{"compound": "Ga4P2AsSb", "space_group": "Pmm2, no. 25", "method": "DFT-r2SCAN", "electron effective mass [m₀]": 0.11}
{"compound": "RuTi4", "space_group": "I4/m, no. 87", "method": "SOGGA", "cell volume per atom [Å^3/atom]": 15.4}
{"compound": "Mo3TiCN3", "space_group": "P3m1, no. 156", "method": "AM05", "remark": "doubtful: it includes the strain energy of another functional's geometry", "formation energy from the elements [eV/atom]": -0.72}
{"compound": "α-Ti", "space_group": "P63/mmc", "system": "-0.5% uniaxial strain along [11-20]", "method": "DFT-r2SCAN", "theoretical bandgap energy [eV]": 0.00, "experiment": "unstrained Ti (P63/mmc): band gap 0 eV (a metal, no gap)"}
{"compound": "Ca2RbO6I", "space_group": "R-3, no. 148", "method": "TASK", "remark": "doubtful", "hole effective mass mh* harmonically averaged over directions [m₀]": 4.593}
{"compound": "In2Zn5S8", "space_group": "I-4m2, no. 119", "method": "PBEsol+D3", "remark": "doubtful: it includes the strain energy of another functional's geometry", "formation energy from the elements [eV/atom]": -0.75}
{"compound": "Zn4PdIr2", "space_group": "I4/mmm, no. 139", "method": "DFT-r2SCAN", "DOS near EF (about ±0.2 eV) [states/eV per atom]": 0.192}
{"compound": "PtRb2Se2", "space_group": "Immm, no. 71", "method": "DFT-r2SCAN", "longest center-to-vertex distance in the Pt coordination polyhedron [Å]": 2.498}
{"compound": "Ga2CuAg", "space_group": "Pmm2, no. 25", "method": "DFT-PBEsol", "DOS near EF (about ±0.2 eV) [states/eV per atom]": 0.260, "average Fermi velocity [10⁵ m/s]": 8.767, "GH [GPa]": 18.75, "VRH Young's modulus [GPa]": 52.94, "orientationally averaged unscreened plasma frequency [eV]": 7.007, "direction-averaged ρλ [10⁻¹⁶ Ω m²]": 10.71}
{"compound": "ThNa2P2", "space_group": "P-3m1, no. 164", "system": "+4.5% strain applied along the [0001] axis", "method": "DFT-PBEsol", "E_strained − E_unstrained [meV atom⁻¹]": 6.287, "applied uniaxial stress (σ > 0 for tension) [GPa]": 1.725}
{"compound": "GaIn4NAs4", "space_group": "I-4, no. 82", "method": "DFT-PBEsol", "GH [GPa]": 31.85, "VRH Young's modulus [GPa]": 82.72, "single-crystal elastic constant C11 [GPa]": 103.7, "single-crystal elastic constant C12 [GPa]": 46.00, "single-crystal elastic constant C13 [GPa]": 55.14, "single-crystal elastic constant C33 [GPa]": 96.57}
{"compound": "Cs2RbMg3H9", "space_group": "R-3m", "method": "WC", "theoretical smallest direct gap [eV]": 3.317}
{"compound": "Cs5F4Cl", "space_group": "C2/m", "method": "rMS-RPBEl", "electron effective mass [m₀]": 0.44}
{"compound": "NbIr3Si4", "space_group": "R3", "method": "DFT-HSE06", "softest optical mode frequency at q = 0 (negative if unstable) [cm⁻¹]": 100.9}
{"compound": "MgCsRbBrCl3", "space_group": "I4mm, no. 107", "method": "PET-OMAD-S (machine-learned potential)", "softest optical mode frequency at q = 0 (negative if unstable) [cm⁻¹]": 46.41}
{"compound": "NbOCl2Br", "space_group": "C2/m, no. 12", "system": "at 4 GPa", "method": "r2SCAN+D3(BJ)", "a [Å]": 12.07, "unit-cell parameter b [Å]": 3.763, "unit-cell edge length c [Å]": 10.55, "ρ [g/cm3]": 4.140, "mean distance to the closest neighbouring atom [Å]": 2.201, "minimum distance from O to its nearest neighbors [Å]": 1.898}
{"compound": "TaNa3Se4", "space_group": "I-42m, no. 121", "method": "MACE-MPA-0 (machine-learned potential)", "formation energy from the elements [eV/atom]": -0.98}
{"compound": "ordered Zn0.75Cd0.25P2", "space_group": "P1, no. 1", "method": "SevenNet-0 (machine-learned potential)", "K0 [GPa]": 48}
{"compound": "Ir2Ru", "space_group": "P-3m1, no. 164", "method": "DFT-PBEsol", "Debye temperature from elastic constants [K]": 486.3}
{"compound": "HfSe2", "space_group": "R-3m, no. 166", "method": "DFT (LDA)", "cell volume per atom [Å^3/atom]": 24.0}
{"compound": "IrTi", "space_group": "P4/mmm, no. 123", "method": "mBEEF", "cell volume per atom [Å^3/atom]": 14.5, "experiment": "volume 15.21 Å³/atom (diffraction)"}
{"compound": "FeMgF6", "space_group": "R-3, no. 148", "method": "PET-OMat-S (machine-learned potential)", "remark": "without LO-TO splitting", "highest-frequency Γ mode without LO–TO splitting [cm⁻¹]": 526}
{"compound": "Al4Pt3Co", "space_group": "R3, no. 146", "system": "at 6 GPa", "method": "PET-OMat-S (machine-learned potential)", "remark": "without LO-TO splitting", "highest-frequency Γ mode without LO–TO splitting [cm⁻¹]": 381}
{"compound": "Nb4TaCN4", "space_group": "P3m1, no. 156", "method": "DFT-r2SCAN", "phonon-limited basal-plane resistivity at 300 K [μΩ·cm]": 17.35, "phonon-limited electrical resistivity ρc at 300 K [μΩ·cm]": 93.57, "electron-phonon coupling parameter": 0.232, "electron mean free path at 300 K [nm]": 9.137}